Calculated properties

In the lab, LiNO3 (R-3c) shows a = 4.68, c = 15.23 Å (G0_1 type). lithium nitrate (R-3c) was studied in DFT-PBEsol, where its lattice constant a equals 4.690 Å and its lattice constant c equals 14.977 Å.
Experiment gives Nb3Sn (Pm-3n) a C11 of 253.8 GPa (single crystal, 300 K, ultrasonic velocity), a C12 of 112.4 GPa (single crystal, 300 K, 24.5 at.% Sn, ultrasonic) and a C44 of 40.8 GPa (A15). Within B3LYP, cubic triniobium tin (remark: from a calculation that gave no moduli) is found to have an elastic constant C11 of 172 GPa, an elastic constant C12 of 157 GPa, an elastic constant C13 of 157 GPa, an elastic constant C33 of 172 GPa, an elastic constant C44 of -2.1 GPa and an elastic constant C66 of -2.1 GPa.
When Tm2ZnS4 (Pnma) is measured, a = 13.308, b = 7.769, c = 6.285 Å (diffraction, on the paper's own axes). Within vdW-DF-cx, olivine-type Tm2ZnS4 is found to have a lattice constant a of 13.219 Å, a lattice constant b of 7.703 Å and a lattice constant c of 6.232 Å.
In experiments on K3SbS4 (Cmc21), the volume is 29.12 Å³/atom (diffraction). K3SbS4 (Cmc21) was studied in HSE06+D3, where its volume equals 27 Å³/atom.
orthorhombic calcium zirconium oxide was studied in DFT-PBE, where its elastic constant C33 equals 251 GPa, its elastic constant C44 equals 79.3 GPa and its elastic constant C66 equals 88.2 GPa.
Experiment gives Mn2Sb (P4/nmm) an ordered moment of 2.1 μB (for Mn, site I, neutron diffraction). Within HSE06+D3, Cu2Sb-type dimanganese antimonide (remark: D3 may have made this false) is found to have a spin moment of Mn of 4.50 μB.
CaMn2O4 (Pbcm) was studied in DFT-r2SCAN, where its longitudinal speed of sound equals 6.94 km/s, its transverse speed of sound equals 4.06 km/s and its Debye temperature equals 601 K.
hexagonal YAlO3 (P63/mmc) (on the r2SCAN structure) was studied in G₀W₀@r²SCAN, plus r²SCAN's shift by spin-orbit coupling, where its calculated least direct gap equals 6.58 eV.
manganese bismuth telluride (R-3m) was studied in r²SCAN+rVV10, harmonic (remark: without LO-TO splitting), where its highest zone-center phonon equals 157 cm-1.
In the lab, RuSe2 (Pa-3) shows a = 5.933 Å (pyrite). ruthenium diselenide (Pa-3) was studied in DFT-PBEsol, where its lattice constant a equals 5.919 Å.
Experiment gives SnO2 (P42/mnm) a bulk modulus of 211.73 GPa (rutile, 298 K, isothermal, Hill average from single-crystal constants, ultrasonic pulse). rutile stannic oxide was studied in r²SCANh, where its bulk modulus equals 218 GPa.
When MgBr2 (P-3m1) is measured, a = 3.822, c = 6.269 Å (hexagonal). magnesium bromide (P-3m1) was studied in r²SCAN+D3, where its lattice constant a equals 3.827 Å and its lattice constant c equals 6.271 Å.